| compound | symmetry | functional | volume per atom [A^3/atom] | observed |
|---|---|---|---|---|
| triclinic CdHg5S2Se4 | P1 | Stillinger-Weber (force field) | 27 | - |
| Sn2Te3 | C2/m | DFT-LDA | 30 | - |
| rhombohedral RbAcSeTe | R3m | r2SCAN meta-GGA | 40 | - |
| orthorhombic SrPtZnSi2 | F222 | r2SCAN meta-GGA | 18 | - |
| tetragonal LaNbS4 | I41/a | MACE-MPA-0 (machine-learned potential) | 25 | - |
| tetragonal NbNi2Si3 | P-4m2 | vdW-DF3-opt2 | 14 | - |
| tetragonal HfNi2Si2 | I4/mmm | DFT-LDA | 13 | - |
| tetragonal RuSe2 | P42/mnm | WC | 20 | RuSe2 (Pa-3): volume 17.41 Å³/atom (diffraction) |